DFT results

| Crystal | Symmetry | Case | experiment | Theory | Remark | Highest zone-center phonon frequency [cm⁻¹] |
|---|---|---|---|---|---|---|
| AgBi<sub>4</sub>LiNd<sub>2</sub> | P-4m2, no. 115 | - | - | PET-OMat-S (machine-learned potential) | without LO-TO splitting | 312 |
| PbSe<sub>3</sub>Te<sub>3</sub>Zn<sub>5</sub> | P3m1, no. 156 | - | - | PET-OMAD-S+D3(BJ) (machine-learned potential) | without LO-TO splitting | 228 |
| Ba<sub>4</sub>CdSn<sub>2</sub>Tl | R-3m, no. 166 | - | - | SevenNet-0 (machine-learned potential) | without LO-TO splitting | 59 |
| Co<sub>2</sub>Fe<sub>2</sub>Pd<sub>3</sub> | I4mm, no. 107 | - | - | EAM (force field) | without LO-TO splitting | 284 |
| Al<sub>2</sub>BiP | R-3m, no. 166 | - | - | DFT (PBEsol) | without LO-TO splitting | 292 |
| GeO<sub>4</sub>Sn | Cmmm, no. 65 | biaxial ε<sub>∥</sub> = +1%, (001) plane | - | DFT (PBEsol) | without LO-TO splitting | 755 |
| ClHNa<sub>2</sub> | R-3m, no. 166 | - | - | DFT (PBE) | without LO-TO splitting | 650 |
| cubic perovskite RbMgF3 | Pm-3m | - | - | PET-MAD-S 1.6 (machine-learned potential) | without LO-TO splitting | 409 |
| Mg<sub>2</sub>SSe | R-3m, no. 166 | - | - | DFT (PBEsol) | without LO-TO splitting | 344 |
| GeSiSn<sub>2</sub> | P3m1, no. 156 | - | - | PET-OMAD-S (machine-learned potential) | without LO-TO splitting | 327 |
| GaS | - | atomically thin sheet | - | PET-OMat-S (machine-learned potential) | without LO-TO splitting | 345 |
| K<sub>2</sub>S<sub>6</sub>WZr | P4/mmm, no. 123 | - | - | PET-MAD-S 1.6 (machine-learned potential) | without LO-TO splitting | 416 |
| Y2Al3N5 | Immm | on the lattice of Y2Sc3N5 | - | PET-MAD-S 1.6 (machine-learned potential) | without LO-TO splitting | 660 |
| As<sub>2</sub>GaIn<sub>5</sub>N<sub>4</sub> | P31m, no. 157 | - | - | DFT (r2SCAN) | without LO-TO splitting | 584 |
| Mg<sub>2</sub>S<sub>6</sub>TiZr | R3, no. 146 | -2% [11-20] uniaxial strain | - | DFT (PBE) | without LO-TO splitting | 350 |
| O<sub>4</sub>TaW | Cmmm, no. 65 | - | - | PET-MAD-S 1.6 (machine-learned potential) | without LO-TO splitting | 737 |
| AuInSb<sub>2</sub> | P-4m2, no. 115 | - | - | DFT (PBEsol) | without LO-TO splitting | 165 |
| cubic O<sub>2</sub>Th | - | +3.6% shear, axes [001] and [110] | unstrained O2Th (Fm-3m): highest zone-centre phonon 465.7 cm⁻¹ (Raman) | PET-MAD-S 1.6 (machine-learned potential) | without LO-TO splitting | 443 |
| antifluorite Li<sub>2</sub>S | Fm-3m, no. 225 | - | highest zone-centre phonon 373 cm⁻¹ (powder, Raman spectroscopy) | AM05 | without LO-TO splitting | 375 |
| Ag<sub>2</sub>NiSn | Fm-3m, no. 225 | - | - | DFT (LDA) | without LO-TO splitting | 178 |
| HfZn<sub>3</sub> | Pm-3m, no. 221 | - | - | DFT (LDA) | without LO-TO splitting | 212 |
| MgO<sub>2</sub>Zn | R3m, no. 160 | - | - | DFT (PBEsol) | without LO-TO splitting | 542 |
| PtSiZr | F-43m, no. 216 | - | - | DFT (PBE) | without LO-TO splitting | 256 |
| Ta5Hf3C8 | R-3m | - | - | MACE-MPA-0 (machine-learned potential) | without LO-TO splitting | 700 |
| LaSi2 | P4132 | - | - | DFT (r2SCAN) | without LO-TO splitting | 410 |
| Br<sub>3</sub>Cs<sub>4</sub>PSn | P-6m2, no. 187 | - | - | PET-MAD-S 1.6 (machine-learned potential) | without LO-TO splitting | 336 |
| GaIn<sub>3</sub>Sb<sub>4</sub> | Amm2, no. 38 | - | - | DFT (r2SCAN) | without LO-TO splitting | 193 |
| BePb<sub>2</sub>S<sub>2</sub>Se | P3m1, no. 156 | - | - | PET-OMAD-S (machine-learned potential) | without LO-TO splitting | 335 |
| full-Heusler AlFe<sub>2</sub>V | - | - | - | DFT (PBEsol) | without LO-TO splitting | 389 |
| Cd<sub>5</sub>S<sub>2</sub>SeTe<sub>2</sub> | R3m, no. 160 | -1.5% [0001] uniaxial strain | - | DFT (PBEsol) | without LO-TO splitting | 279 |
| Be<sub>2</sub>ClInN<sub>2</sub> | P-6m2, no. 187 | in the Be<sub>2</sub>YN<sub>2</sub>Cl lattice | - | DFT (PBE) | without LO-TO splitting | 727 |
| CdZnSSe | P3m1 | -2.25% biaxial strain in the (0001) plane, other dimensions held | - | DFT (LDA) | without LO-TO splitting | 308 |